DFT results

formula & symmetry & experiment & theory & V/N [Å3/atom] \\
\hline
CdSb (cadmium antimonide) & Immm & CdSb (Pbca): volume 28.46 Å³/atom (diffraction) & r²SCAN & 26 \\
Hf$_3$Ga & P6$_3$/mmc & - & r²SCAN & 20 \\
YRu$_2$ & Fd$\bar{3}$m & - & r²SCAN & 18 \\
ScHO & I4$_1$md & - & r²SCAN & 13 \\